First-principles data

SrCeO3 (strontium cerate) (space group #156), -2% biaxial strain in the (0001) plane by DFT-PBE => static k value 24.1
wurtzite zinc(II) oxide, at 20 GPa by DFT-PBE (remark: doubtful) => static k value 8.6; vs experiment: ZnO (P63mc) at ambient pressure: static permittivity = 9 (300 K, bulk)
InHF2 (space group #123) by DFT-PBE => static k value 23.2
AlCl3 (aluminium chloride) (space group #12), +1.5% biaxial strain in the (001) plane, other dimensions held by PBE+D3(BJ) => static k value 5.8
LaAlO3 (LAO) (space group #74) by DFT-PBE => static k value 28.9; vs experiment: LaAlO3 (phase not stated): static permittivity = 23 (298 K, approximate)
sulvanite-type copper tantalum selenide, +1.6% uniaxial strain along [111] by DFT-PBEsol => static k value 7.7
wurtzite zinc sulphide (space group #186) by DFT-PBE => static k value 9.2; vs experiment: ZnS (F-43m): static permittivity = 8.9 (300 K, oscillator fit to infrared reflectivity)
HfZrO4 (space group Cmmm), -1.5% biaxial strain in the (001) plane by DFT-PBEsol => static k value 29.7; vs experiment: Hf0.5Zr0.5O2 (alloy, Pca21): static permittivity = 36 (10 nm film, 1 kHz, zero bias, oxygen-rich (10 s ozone dose), ferroelectric, small-signal capacitance)
SrMg2P2 (space group #164), on the lattice of SrMg2As2 by DFT-PBE => static k value 16.9
rock-salt RbBr (space group Fm-3m), +2% biaxial strain in the (001) plane by DFT-PBE => static k value 6.3; vs experiment: unstrained RbBr (NaCl type, Fm-3m): static permittivity = 4.86
SrSe (strontium selenide) (space group #225), +1.2% shear strain between [001] and [110] by DFT (LDA) => static k value 11.3; vs experiment: unstrained SrSe (Fm-3m): static permittivity = 8.5
tetragonal PbTiO3 (space group P4mm), +1% biaxial strain in the (001) plane, other dimensions held by DFT-PBE => static k value 33.5; vs experiment: unstrained PbTiO3 (tetragonal perovskite, P4mm): static permittivity = 200 (298 K)
BaS (space group P63/mmc), started as wurtzite by DFT (LDA) => static k value 8.5; vs experiment: BaS (Fm-3m): static permittivity = 11.3
alpha-lithium gallium oxide (space group #166) by DFT-PBEsol => static k value 15.9; vs experiment: LiGaO2 (Pna21): static permittivity = 8.5 (for longitudinal-wave transducer element)
ordered Cd0.25Zn0.75S0.25Se0.75 (space group #160) by DFT (LDA) (remark: doubtful) => static k value 10.2
Ga5ScN6 (space group #156) by DFT-PBE => static k value 11.6
ZnSiN2 (zinc silicon nitride) (space group #156) by DFT-PBE (remark: doubtful) => static k value 11.1
wurtzite boron nitride by DFT-PBEsol => static k value 6.8; vs experiment: BN (hexagonal, P63/mmc): static permittivity = 4.15 (ceramic, 298 K, hot-pressed, field parallel to pressing direction, 100 Hz to 100 MHz)
HfO2 (hafnia) (space group #137), -0.8% uniaxial strain along [100] by DFT-PBEsol => static k value 99.1; vs experiment: HfO2 (phase not stated): static permittivity = 25 (gate dielectric)
AlN (aluminum nitride) (space group #216) by PBE+D4 => static k value 8.4; vs experiment: AlN (F-43m): static permittivity = 8.07 (film, from the ellipsometric dielectric function)
BeZnO2 (space group P3m1), -1.5% uniaxial strain along [1-100] by DFT-PBE => static k value 10.1
4H-silicon carbide, +1.5% biaxial strain in the (0001) plane, other dimensions held by DFT-PBE => static k value 10.7; vs experiment: unstrained SiC (4H, P63mc): static permittivity = 10
N-phase sodium niobium oxide by DFT-PBE => static k value 39.8; vs experiment: NaNbO3 (Pbcm): static permittivity = 600 (single crystal)
ordered Ga0.25Al0.75N (space group #115), at 15 GPa by DFT-PBEsol => static k value 8.2
normal spinel Mg2TiO4 (space group Fd-3m) by PBEsol+D3(BJ) => static k value 9.6; vs experiment: static permittivity = 14 (ceramic, approximate)
cubic perovskite CsCdF3 (space group Pm-3m), +3% biaxial strain in the (111) plane, other dimensions held by DFT-PBE => static k value 12.2
Al6SbAs5 (space group #156) by DFT (LDA) (remark: doubtful) => static k value 11.9
thiogallate-type cadmium thioaluminate, at 4 GPa by DFT-PBEsol => static k value 8.2
ordered AlAs0.5P0.5 (space group #115), +3% uniaxial strain along [001], other dimensions held by DFT (LDA) => static k value 11.3
1T-HfS2 (space group P-3m1), +2.25% shear strain between [1-100] and [0001] by PBE+D3(BJ) => static k value 30.2; vs experiment: unstrained HfS2 (CdI2 type, P-3m1): static permittivity = 20.5 (in the basal plane, 298 K, from oscillator fit to reflectance, infrared reflectance)
ordered Sc0.75Ga0.25N (space group #12) by DFT-PBEsol (remark: doubtful) => static k value 55.8
NaAgClBr (space group #160), +0.75% biaxial strain in the (0001) plane by DFT-PBEsol => static k value 9.3